revPBE0 predicts that Zn3CdSSeTe2 (space group Cm) has a bulk modulus of 51 GPa. GGA-PBEsol predicts that PbSr$_4$Te$_5$ (space group No. 139) has a bulk modulus of 37 GPa. GGA-PBEsol predicts that Br$_2$CsLi (space group No. 123) has a bulk modulus of 15 GPa. r²SCAN predicts that CaTa$_2$O$_6$ (calcium metatantalate) (space group No. 12) has a bulk modulus of 108 GPa. PET-OMat-S+D3(BJ) (machine-learned potential) gives As$_7$In$_8$Sb (space group No. 115) a bulk modulus of 51 GPa. MACE-MPA-0 (machine-learned potential) predicts that CuHgInSTe$_2$ (space group No. 1) has a bulk modulus of 39 GPa. GGA-PBEsol gives Cl$_6$Na$_2$PbSn (space group No. 146) a bulk modulus of 20 GPa. r²SCAN gives AlCuRu$_2$ (space group No. 123) a bulk modulus of 231 GPa. PET-MAD-S 1.6 (machine-learned potential) gives AgAu$_3$In$_2$Y$_2$ (space group No. 115) a bulk modulus of 78 GPa. PET-MAD-S 1.6 (machine-learned potential) gives Al$_5$P$_3$Sb$_2$ (space group No. 160) a bulk modulus of 66 GPa. HSE gives GeSi$_4$Sn$_3$ (space group No. 25) a bulk modulus of 69 GPa. GGA-PBEsol gives Ag$_4$GaZn$_2$ (space group No. 65) a bulk modulus of 100 GPa. GGA-PBEsol gives Ag$_2$BeGeS$_4$ (space group No. 82) a bulk modulus of 76 GPa. DFT-LDA gives Lu$_3$MgO (space group No. 221) a bulk modulus of 91 GPa. PET-MAD-S 1.6 (machine-learned potential) gives Al$_3$AsSb$_2$ (space group No. 44) a bulk modulus of 55 GPa. GGA-PBEsol predicts that O$_{12}$PbSr$_4$Zr$_3$ (space group No. 2) has a bulk modulus of 150 GPa. MACE-MPA-0 (machine-learned potential) gives AlIn$_2$N$_4$Sc (space group No. 160) a bulk modulus of 190 GPa. GGA-PBEsol predicts that CuGa$_2$Rh (space group No. 119) has a bulk modulus of 167 GPa. GGA-PBEsol gives BaLaN$_4$ (space group No. 5) a bulk modulus of 82 GPa. GGA-PBEsol gives tetragonal SnTiO3 (space group P4mm) a bulk modulus of 76 GPa. Experiment gives SnTiO3 (R-3) a bulk modulus of 23 GPa (synchrotron powder diffraction in a diamond anvil cell to 19 GPa). PET-OMAD-S (machine-learned potential) gives ScAl3B8 (space group P6/mmm) a bulk modulus of 181 GPa. GFN1-xTB (tight binding) predicts that AlPd$_8$ (space group No. 139) has a bulk modulus of 138 GPa. SevenNet-0 (machine-learned potential) predicts that In$_7$PSb$_6$ (space group No. 119) has a bulk modulus of 39 GPa. PET-OMAD-S+D3(BJ) (machine-learned potential) gives Ba$_6$S$_6$Se$_2$Zr (space group No. 225) a bulk modulus of 43 GPa.